sulvanite copper niobium sulfide (No. 215) (structure relaxed at the r²SCAN level) was studied in DD-r2SCANH with spin-orbit coupling, where its calculated least direct gap equals 3.37 eV.

Within vdW-DF3-opt2, hexagonal Fe2BP3O12 (No. 176) is found to have a spin moment of Fe of 3.74 μB.

Within r2SCAN+U, cubic Cu3CdTi4O12 (No. 204) is found to have a spin moment of Cu of 0.69 μB.

Experiment gives BaZnF4 (Cmc21) a volume of 14.79 Å³/atom (50 K, diffraction). orthorhombic barium zinc fluoride (BaZnF4) (No. 36) was studied in optB86b-vdW, where its volume equals 14.9 Å³ per atom.

Within revPBE, orthorhombic La4310 (La4Ni3O10) (No. 64) (remark: in its own antiferromagnetic order) is found to have a net magnetic moment of 0.00 μB per atom.

When ZnGeAs2 (I-42d) is measured, the band gap is 1.15 eV. Within HSE06, chalcopyrite zinc germanium arsenide (structure relaxed at the r²SCAN level) is found to have a calculated band gap of 1.02 eV.

B2 GdRh was studied in PBEsol, where its spin moment of Gd equals 6.95 μB and its spin moment of Rh equals 0.07 μB.

Experimentally, Rb2CuVS4 (Fddd) has a = 5.448, b = 13.31, c = 23.431 Å (293 K, diffraction, on the paper's own axes). Within r²SCAN, orthorhombic Rb2CuVS4 (No. 70) is found to have a lattice constant a of 5.430 Å, a lattice constant b of 13.482 Å and a lattice constant c of 23.680 Å.

Experiment gives HfV2 (Fd-3m) a Debye temperature of 187 K (Laves phase, calorimetric). cubic Laves phase HfV2 was studied in r2SCANh, where its Debye temperature equals 330 K.

When LiCaAlF6 (P-31c) is measured, a = 5, c = 9.65 Å (single crystal). LiCaAlF6 (P-31c) was studied in r2SCAN0, where its lattice constant a equals 4.956 Å and its lattice constant c equals 9.633 Å.

cubic ScCo2 (No. 227) was studied in optB88-vdW, where its spin moment of Sc equals 0.20 μB and its spin moment of Co equals 0.99 μB.

GdVO4 (I41/amd) was studied in r²SCAN, where its isotropic shear modulus equals 48.6 GPa, its isotropic Young's modulus equals 130 GPa, its isotropic Poisson's ratio equals 0.338, its elastic constant C11 equals 241 GPa, its elastic constant C12 equals 45.6 GPa and its elastic constant C13 equals 85.6 GPa.